DFT results

Task: estimate the PBE result for titanium molybdenum silicide (Ti3MoSi4) (space group Pmmm, no. 47).
Answer: density of states within about 0.2 eV of the Fermi energy 0.599 states/eV per atom

Task: estimate the r²SCAN+rVV10+SOC result for a sheet of ZrSnSe3Te.
Answer: density of states within about 0.2 eV of the Fermi energy 0.167 states/eV per atom

Task: estimate the PW91 result for rock-salt LuSe (space group Fm-3m).
Answer: density of states within about 0.2 eV of the Fermi energy 0.499 states/eV per atom and average band velocity magnitude at EF 8.300 10⁵ m/s

Q: What does vdW-DF-cx give for the Ni-Cd-Ga-Bi compound NiCdGa4Bi4 (space group C222, no. 21)?
A: The density of states within about 0.2 eV of the Fermi energy is 0.514 states/eV per atom.

Q: What does LDA give for CoAl (space group P63/mmc)?
A: The density of states within about 0.2 eV of the Fermi energy is 1.003 states/eV per atom, the average band velocity magnitude at EF is 3.067 10⁵ m/s, the electron spin polarization in an energy window around EF is -13.65 % and the largest single-site spin moment (m_max) is 0.390 μB.

Q: What does r²SCAN give for the Mn-Zn compound MnZn (space group Pm-3m, no. 221)?
A: The density of states within about 0.2 eV of the Fermi energy is 0.483 states/eV per atom, the average band velocity magnitude at EF is 6.245 10⁵ m/s, the electron spin polarization in an energy window around EF is -42.32 % and the largest single-site spin moment (m_max) is 3.867 μB.
Experimentally, Mn0.50Zn0.50 (alloy, β1, CsCl type, Pm-3m) has an ordered moment of 3.4 μB (for Mn, canted, total Mn moment, neutron diffraction).

Q: What does LAK give for Bh CoPt (space group P-6m2, no. 187)?
A: The density of states within about 0.2 eV of the Fermi energy is 0.797 states/eV per atom, the average band velocity magnitude at EF is 4.430 10⁵ m/s, the electron spin polarization in an energy window around EF is -67.14 % and the largest single-site spin moment (m_max) is 2.152 μB.
Experimentally, CoPt (P4/mmm) has an ordered moment of 1.7 μB (powder, for Co, neutron diffraction).

Q: What does PBEsol give for calcium copper phosphide (CaCu2P2) (space group I4/mmm, no. 139)?
A: The density of states within about 0.2 eV of the Fermi energy is 0.343 states/eV per atom.

Q: What does PBE give for CsCl-type lithium auride (space group Pm-3m, no. 221) (under +1.5% shear between [001] and [110])?
A: The density of states within about 0.2 eV of the Fermi energy is 0.246 states/eV per atom.

Task: estimate the r²SCAN result for B2 CoFe.
Answer: density of states within about 0.2 eV of the Fermi energy 0.378 states/eV per atom, average band velocity magnitude at EF 6.242 10⁵ m/s, electron spin polarization in an energy window around EF -31.93 % and largest single-site spin moment (m_max) 2.981 μB
Experiment gives it an ordered moment of 2.9 μB (for Fe, ordered alloy, neutron diffraction and magnetometer).

Task: estimate the LDA result for Sn5C3 (space group P-43m).
Answer: density of states within about 0.2 eV of the Fermi energy 0.137 states/eV per atom, G_VRH 52.58 GPa, aggregate Young's modulus Y (VRH) 133.9 GPa, elastic constant C11 151.9 GPa, elastic constant C12 71.66 GPa and elastic constant C44 63.00 GPa

Q: What does PBEsol give for Y2MnFeO6 (space group P-6m2) (remark: not the ground state)?
A: The density of states within about 0.2 eV of the Fermi energy is 0.293 states/eV per atom, the electron spin polarization in an energy window around EF is 34.97 % and the largest single-site spin moment (m_max) is 3.172 μB.

Q: What does PBEsol give for fluorite-type PtSn2?
A: The density of states within about 0.2 eV of the Fermi energy is 0.347 states/eV per atom, the G_VRH is 26.96 GPa, the aggregate Young's modulus Y (VRH) is 74.56 GPa, the elastic constant C11 is 149.9 GPa, the elastic constant C12 is 83.97 GPa and the elastic constant C44 is 23.57 GPa.

Task: estimate the LDA result for the Pd-Pt compound Pd3Pt5 (space group I4/mmm, no. 139) (using the Ni5Pd3 cell parameters).
Answer: density of states within about 0.2 eV of the Fermi energy 1.416 states/eV per atom

Q: What does PBE+D3(BJ) give for the Ag-Pb compound Ag2Pb (space group P6/mmm, no. 191) (remark: doubtful)?
A: The density of states within about 0.2 eV of the Fermi energy is 0.331 states/eV per atom and the average band velocity magnitude at EF is 8.799 10⁵ m/s.

Q: What does optB88-vdW give for Pb2NCl (space group R-3m, no. 166)?
A: The density of states within about 0.2 eV of the Fermi energy is 0.108 states/eV per atom.

Q: What does PBE give for the Fe-Co-Ni compound Fe4Co3Ni (space group Cmmm, no. 65) (+1.5% [010] uniaxial strain)?
A: The density of states within about 0.2 eV of the Fermi energy is 1.037 states/eV per atom, the electron spin polarization in an energy window around EF is -70.69 %, the largest single-site spin moment (m_max) is 2.764 μB, the strain-induced change in total energy is 0.583 meV atom⁻¹ and the σ (uniaxial, tension positive) is 1.074 GPa.

Task: estimate the r²SCAN result for ordered Sn2.5Ge1.5C (space group I-4m2, no. 119).
Answer: density of states within about 0.2 eV of the Fermi energy 0.067 states/eV per atom

Q: What does PBEsol give for CoNiGeSi (space group Pm, no. 6)?
A: The density of states within about 0.2 eV of the Fermi energy is 0.369 states/eV per atom.

Task: estimate the PBE result for TaReS2Te2 (space group P3m1, no. 156) ((0001) plane strained biaxially by +1.5%).
Answer: density of states within about 0.2 eV of the Fermi energy 0.826 states/eV per atom

Task: estimate the r²SCAN result for tantalum digermanide (TaGe2) (space group I4/mmm, no. 139).
Answer: density of states within about 0.2 eV of the Fermi energy 0.260 states/eV per atom and average band velocity magnitude at EF 8.439 10⁵ m/s

Task: estimate the LDA result for B2 ruthenium aluminide (space group Pm-3m, no. 221).
Answer: density of states within about 0.2 eV of the Fermi energy 0.770 states/eV per atom, average band velocity magnitude at EF 5.717 10⁵ m/s, G_VRH 118.0 GPa, aggregate Young's modulus Y (VRH) 302.6 GPa, elastic constant C11 353.2 GPa and elastic constant C12 170.0 GPa
As measured, it has a shear modulus of 106 GPa (polycrystal, experimental column of Table 8) and a Young's modulus of 271 GPa (polycrystal, experimental column of Table 8).

Task: estimate the r²SCAN result for WMo2C3 (space group P-6m2) (at 9 GPa).
Answer: density of states within about 0.2 eV of the Fermi energy 0.175 states/eV per atom

Q: What does r²SCAN give for Co2PI (space group R-3m, no. 166) (using the Fe2PI cell parameters)?
A: The density of states within about 0.2 eV of the Fermi energy is 0.616 states/eV per atom and the average band velocity magnitude at EF is 2.556 10⁵ m/s.